Calculated properties

ordered InP$_{0.6}$As$_{0.4}$ (R3m) by DFT-r2SCAN => computed direct band gap 0.504 eV [observed: InP0.6As0.4 (alloy, F-43m): band gap 0.93 eV (film, 4 K, photoluminescence)]
Ga3Al5As8 (P3m1), -1.2% biaxial strain in the (11-20) plane by DFT-r2SCAN => strain perpendicular to the (11-20) plane 0.747 %
Co$_{4}$Rh$_{3}$Al$_{7}$ (P3m1) by SevenNet-l3i5 (machine-learned potential) (remark: without LO-TO splitting) => highest optical phonon frequency at Γ 426 cm⁻¹
2H-WSe2 (P63/mmc), -3.6% uniaxial strain along [0001], other dimensions held by optB88-vdW => minimum optical phonon frequency ω$_{min}$ at the Γ point (imaginary modes negative) 29.29 cm⁻¹